Calculated properties

[r2SCAN+D3(BJ)] Pt3PdSe8 (space group R-3m): formation energy = -0.40 eV atom⁻¹
[r2SCAN+D3(BJ)] V2Sn3S6Se4 (space group P3m1), uniaxially strained by +2% along [11-20]: spin polarization near E_F = 64.30 %, maximum spin magnetic moment on a single atom = 1.365 μB, elastic strain energy = -1.629 meV per atom, σ (uniaxial, tension positive) = 1.054 GPa
[r2SCAN+SOC] Zr2GeC (space group P6_3/mmc), lattice fixed to that of Zr2PbC: theoretical energy band gap = 0.00 eV
[DFT-LDA] Cs2MnF5 (space group P4/mmm), +0.5% biaxial strain in the (001) plane (remark: not the ground state; doubtful: the gap is so narrow that the bands may be crossed or inverted): theoretical energy band gap = 0.08 eV
[GGA-PBEsol] SrAu3Ni2 (space group P6/mmm) (remark: without LO-TO splitting): highest Γ-point phonon frequency = 253 cm-1
[HSEsol] ErNiSb (space group F-43m), lattice fixed to that of ErNiBi: net magnetization = 1.00 μB per atom
[HSE] Al6N3P2As (space group Pmm2), under 4 GPa: electronic DOS in a window of about ±0.4 eV centered on the Fermi energy = 0.079 states/eV per atom
[GGA-PBEsol] Fe6In2N (space group Fm-3m): formation energy = 0.01 eV atom⁻¹
[HSE] Mn6Te5S (space group R3), +1.6% [11-20] uniaxial strain, lateral dimensions fixed: theoretical E_g (direct) = 1.696 eV, maximum spin magnetic moment on a single atom = 4.564 μB, elastic strain energy = 1.661 meV per atom, σ (uniaxial, tension positive) = 1.379 GPa
[r²SCAN] Gd2CN2O2 (space group P-3m1): net magnetization = 2.00 μB per atom
[DFT-LDA] LaPtAs (space group I4_1md) (remark: doubtful: it includes the strain energy of another functional's geometry): formation energy = -1.26 eV atom⁻¹
[PET-OMat-S (machine-learned potential)] Cu3SbTe4 (space group Pmm2), Aem2 ordered phase: polycrystalline transverse sound velocity = 1.236 km/s, elastic Debye temperature θ_D = 136.5 K
[GGA-PBEsol] Ba2YZrO6 (space group C2/m), (010) plane strained biaxially by +2.25%: electronic DOS in a window of about ±0.2 eV centered on the Fermi energy = 1.011 states/eV per atom, elastic strain energy = 10.23 meV per atom, average in-plane stress (σ_xx + σ_yy)/2 (tensile > 0) = 4.769 GPa
[GGA-PBEsol] BiAsS4 (space group I-4) (remark: without LO-TO splitting): highest Γ-point phonon frequency = 387 cm-1
[OFR2] SiTe2 (space group Pa-3), +1.6% [111] uniaxial strain, lateral dimensions fixed: electronic DOS in a window of about ±0.4 eV centered on the Fermi energy = 0.596 states/eV per atom
[CAM-B3LYP] ZrSn2S4Se2 (space group Cm): theoretical E_g (direct) = 4.548 eV
[r²SCAN] FePdSb (space group P4/nmm): refractive index at a wavelength of 193 nm = 1.508, extinction coefficient κ (λ = 193 nm) = 2.088
[HSE] Co5Ni (space group Cmmm): electronic DOS in a window of about ±0.2 eV centered on the Fermi energy = 0.333 states/eV per atom, spin polarization near E_F = -45.79 %, maximum spin magnetic moment on a single atom = 2.064 μB
[optB86b-vdW] CaWMnP2 (space group I-4m2): net magnetization = 0.45 μB per atom
[r2SCAN+D3(BJ)] C4H12F4O2S2Sn2 (space group P-1), under 6 GPa: a = 5.049 Å, b-axis lattice constant = 7.271 Å, cell length c = 7.178 Å, mass density = 3.306 g cm⁻³, mean NN distance = 1.374 Å, shortest S–X distance (X in the first shell) = 1.535 Å [experiment: C4H12F4O2S2Sn2 (P-1): a = 5.672, b = 7.76, c = 7.88 Å (single crystal, 100 K, single-crystal X-ray diffraction, on the paper's own axes)]
[PET-OMat-S (machine-learned potential)] Ru8GaGe2 (space group Immm): formation energy = 0.13 eV atom⁻¹
[PBEsol+DMFT] Ti4TaGe5 (space group P4/mmm): largest long-lived d-shell local moment in the paramagnetic state = 0.139 μB, largest equal-time local magnetic moment of any d shell = 1.617 μB, effective mass enhancement = 1.130
[GLLB-SC] Cd3Zn3Se5Te (space group P3m1), (0001) plane strained biaxially by +0.8%: theoretical E_g (direct) = 1.031 eV
[N12] C6ClI2N3O6 (space group C2) (remark: doubtful: it includes the strain energy of another functional's geometry): formation energy = 0.05 eV atom⁻¹